PET-OMAD-S (machine-learned potential) gives body-centered tetragonal In (+2% strain applied along the [100] axis) a V/N of 25.6 Å^3/atom. When unstrained In (I4/mmm) is measured, the volume is 25.49 Å³/atom (diffraction).

DFT-PBE gives CaWO<sub>4</sub> (space group I4<sub>1</sub>/amd) a V/N of 15.6 Å^3/atom. In experiments on CaWO4 (I41/a), the volume is 13.02 Å³/atom (298 K, diffraction).

DFT-PBEsol gives InGaP2 (space group P3m1) a V/N of 22.7 Å^3/atom.

MEAM (force field) gives B2 CoAl (space group Pm-3m) (at p = 5 GPa) a V/N of 11.4 Å^3/atom.

DFT-PBEsol predicts that B<sub>2</sub>AlN<sub>3</sub> (space group P3m1) has a V/N of 7.4 Å^3/atom.

CHGNet 0.3.0 (machine-learned potential) predicts that CsCl-type MgY (+0.8% strain applied along the [110] axis) has a V/N of 27.5 Å^3/atom. Measurements on unstrained MgY (Pm-3m) find a volume of 27.20 Å³/atom (diffraction).

PET-MAD-S 1.6 (machine-learned potential) predicts that delta′-NbN (at p = 8 GPa) has a V/N of 10.4 Å^3/atom. Measurements on NbN (P63/mmc) at ambient pressure find a volume of 10.55 Å³/atom (diffraction).

PET-MAD-S 1.6 (machine-learned potential) predicts that wurtzite ZnO (space group P6<sub>3</sub>mc) (biaxial ε<sub>∥</sub> = +1.2%, (0001) plane) has a V/N of 11.9 Å^3/atom. As measured, unstrained ZnO (P63mc) has a volume of 11.80 Å³/atom (diffraction).

DFT-PBEsol gives TaW (space group Pm-3m) a V/N of 16.5 Å^3/atom.

DFT (LDA) predicts that In<sub>4</sub>As<sub>3</sub>Sb (space group I-42m) has a V/N of 28.8 Å^3/atom.

DFT-PBE gives alpha-Sn (space group Fd-3m) a V/N of 36.5 Å^3/atom. When it is measured, the volume is 34.19 Å³/atom (diffraction).

PET-OMat-S (machine-learned potential) gives B1 YS a V/N of 21.1 Å^3/atom. In experiments on it, the volume is 20.65 Å³/atom (diffraction).

Stillinger-Weber (force field) predicts that wurtzite ZnS (space group P6<sub>3</sub>mc) (+0.5% strain applied along the [0001] axis) has a V/N of 19.8 Å^3/atom. Measurements on unstrained ZnS (P63mc) find a volume of 19.81 Å³/atom (diffraction).

PBE+D3(BJ) predicts that KO<sub>3</sub>Cl phase II has a V/N of 16.6 Å^3/atom. As measured, KO3Cl (P21/m) has a volume of 17.05 Å³/atom (diffraction).

r²SCAN+D4 predicts that LaOCl (space group P4/nmm) has a V/N of 19.4 Å^3/atom. In experiments on it, the volume is 19.47 Å³/atom (293 K, diffraction).

PET-OMAD-S (machine-learned potential) predicts that Ba<sub>2</sub>CuO<sub>2</sub>I (space group R-3m) has a V/N of 27.1 Å^3/atom. Measurements on Ba2CuO2I (P21/m) find a volume of 28.10 Å³/atom (diffraction).